Benchmark for α-Ti3AlC2

### Thermal expansion at 300 K
| source | value | notes |
|---|---|---|
| experiment | 9 10⁻⁶/K | hexagonal, 293 to 1473 K |
| experiment | 9.2 10⁻⁶/K | average over a and c axes, high-temperature diffraction |
| first-order quasi-harmonic phonons in HSE06 (with r²SCAN's k-mesh correction) | 6.1 10⁻⁶/K | calculated |
| r²SCAN, quasi-harmonic to first order | 6.49 10⁻⁶/K | calculated |
| fully quasi-harmonic phonons in HSE06 (with r²SCAN's k-mesh correction) | 6.2 10⁻⁶/K | calculated |
| DFT (r2SCAN) | 6.5 10⁻⁶/K | calculated |

### Highest zone-center phonon (calculated without LO-TO splitting)
| source | value | notes |
|---|---|---|
| experiment | 658 cm⁻¹ | Raman scattering |
| experiment | 663 cm⁻¹ | by Raman scattering |
| experiment | 663.2 cm⁻¹ | Raman scattering |
| SCAN | 677 cm⁻¹ | calculated |
| DFT-PBE | 654 cm⁻¹ | calculated |
| DFT (LDA) | 685 cm⁻¹ | calculated |
| rVV10 | 644 cm⁻¹ | calculated |
| DFT (r2SCAN) | 673 cm⁻¹ | calculated |
| vdW-DF-cx | 670 cm⁻¹ | calculated |
| B3LYP | 667 cm⁻¹ | calculated |
| revTPSS | 671 cm⁻¹ | calculated |
| r²SCANh | 684 cm⁻¹ | calculated |
| PBE+D3 | 677 cm⁻¹ | calculated |
| PBE0 | 696 cm⁻¹ | calculated |
| DFT-PBEsol | 673 cm⁻¹ | calculated |
| hybrid DFT (HSE06) | 694 cm⁻¹ | calculated |
| rev-vdW-DF2 | 663 cm⁻¹ | calculated |

### Transverse speed of sound
| source | value | notes |
|---|---|---|
| experiment | 5.44 km/s | polycrystal, ultrasonic pulse-echo |
| r²SCAN, from the elastic constants | 5.7 km/s | calculated |
| vdW-DF3-opt2 | 5.53 km/s | calculated |
| BEEF-vdW | 5.51 km/s | calculated |
| DFT-PBE | 5.5 km/s | calculated |
| DFT-PBEsol | 5.57 km/s | calculated |
| r²SCAN+rVV10 | 5.73 km/s | calculated |
| rev-vdW-DF2 | 5.52 km/s | calculated |
| DFT (LDA) | 5.59 km/s | calculated |
| SCAN | 5.68 km/s | calculated |
| MS2 | 5.72 km/s | calculated |
| BLYP | 5.29 km/s | calculated |
| vdW-DF-cx | 5.56 km/s | calculated |
| PBE+D3 | 5.64 km/s | calculated |
| DFT (r2SCAN) | 5.69 km/s | calculated |

### Lattice constant c
| source | value | notes |
|---|---|---|
| experiment | 18.42 Å | 312 MAX, powder |
| experiment | 18.62 Å | 312 MAX, powder |
| experiment | 18.57 Å | MAX phase |
| experiment | 18.56 Å | MAX phase (312), powder XRD |
| optB86b-vdW | 18.56 Å | calculated |
| DFT-PBE | 18.66 Å | calculated |
| PBE0 | 18.5 Å | calculated |
| DFT (LDA) | 18.34 Å | calculated |
| hybrid DFT (HSE06) | 18.53 Å | calculated |
| DFT (r2SCAN) | 18.63 Å | calculated |
| vdW-DF3-opt2 | 18.55 Å | calculated |
| DFT-PBEsol | 18.51 Å | calculated |
| MS2 | 18.58 Å | calculated |
| r²SCAN+D4 | 18.58 Å | calculated |
| revPBE+D3 | 18.31 Å | calculated |
| HSE06+D3 | 18.24 Å | calculated |
| optB88-vdW | 18.61 Å | calculated |
| r²SCAN-L | 18.58 Å | calculated |

### Resistivity at 300 K
| source | value | notes |
|---|---|---|
| experiment | 35.3 μΩ cm | 312 MAX phase, 300 K |
| phonons alone in r²SCAN, at 300 K | 16.91 μΩ cm | calculated |
| DFT-PBEsol | 16.16 μΩ cm | calculated |
| DFT (r2SCAN) | 16.91 μΩ cm | calculated |

### Debye temperature
| source | value | notes |
|---|---|---|
| experiment | 765 K | 312 MAX phase, calorimetric |
| experiment | 758 K | 312 MAX phase, from elastic constants |
| experiment | 760 K | from elastic constants, elastic measurements |
| RPBE | 759 K | calculated |
| HSE06+D3 | 864 K | calculated |
| hybrid DFT (HSE06) | 827 K | calculated |
| OFR2 | 792 K | calculated |
| DFT-PBEsol | 789 K | calculated |
| revTPSS | 793 K | calculated |
| optB86b-vdW | 779 K | calculated |
| DFT-PBE | 771 K | calculated |
| PBE0 | 835 K | calculated |
| MS2 | 805 K | calculated |
| LAK | 810 K | calculated |
| DFT (r2SCAN) | 801 K | calculated |
| rVV10 | 767 K | calculated |
| r²SCANh | 823 K | calculated |